| Formula | Symmetry | experimental value | Theory | Average volume per atom [Å^3/atom] |
|---|---|---|---|---|
| Ba₇O₂Sn₃ | Cmmm | - | r²SCAN | 33.5 |
| chalcopyrite-type zinc tin phosphide | - | - | r²SCAN | 22.6 |
| Se₃Ta₂ | P2₁/m | - | r2SCAN+rVV10 | 19.9 |
| Ga₄Sb₂SnTe | I-4 | - | r2SCAN+rVV10 | 29.0 |
| MgPd2 | Pnma | - | r²SCAN | 15.3 |
| AuBi₂Ni | P-3m1 | - | r²SCAN | 22.5 |
| Sc4SiTe3 | Pm-3m | - | r2SCAN+rVV10 | 23.9 |
| CdCu₂PbSTe₃ | Cm | - | r2SCAN+rVV10 | 28.1 |
| As₄CdGa₂Ge | I-42m | - | r2SCAN+rVV10 | 23.7 |
| ordered Cd₀.₅Zn₀.₅SnAs₂ | I-4 | - | r2SCAN+rVV10 | 26.4 |
| PoSiZr | P4/nmm | - | rev-vdW-DF2 | 23.9 |
| Ca₂InN | Cmcm | volume 22.16 Å³/atom (diffraction) | PBEsol | 21.3 |
| BiCuP₂Te₆ | R-3 | - | r2SCAN+rVV10 | 30.7 |
| Ba₂HfS₄ | I4/mmm | - | HSE06+D3 | 26.4 |
| Li₄P₂Sr | R-3m | - | r²SCAN | 17.8 |
| Pt4SeS3 | P-4m2 | - | r2SCAN+rVV10 | 19.1 |